Calculated properties

With HSE12, we obtain for C₂GaGeV₄ (P6̄m2, no. 187) an average volume per atom of 11.4 Å³ per atom.

Calculations on chlorine (Cl) (P2₁/c, no. 14) (at 1.5 gigapascals) with HSE06+D3 yield an average volume per atom of 26.6 Å³ per atom. In the lab, Cl (Cmce) at ambient pressure shows a volume of 28.35 Å³/atom (100 K, diffraction).

With HISS, we obtain for Ni4Se3O (I-42m) an average volume per atom of 15.9 Å³ per atom.

Calculations on LaPtSi (I4₁md, no. 109) (-1% isotropic strain within the (001) plane) with HSE06 yield an average volume per atom of 21.8 Å³ per atom.

Calculations on KScSe₂ (R3̄m, no. 166) with AM05 yield an average volume per atom of 25.8 Å³ per atom.

Calculations on W2RuNi (Pmm2) (+1% uniaxial strain along [001]) with PET-OMat-S (machine-learned potential) yield an average volume per atom of 14.3 Å³ per atom.

With r2SCAN+SOC, we obtain for Ti4LiCu (Cmmm) an average volume per atom of 15.7 Å³ per atom.

With OFR2, we obtain for Al₅Cu₄Rh (P4/m, no. 83) an average volume per atom of 12.9 Å³ per atom.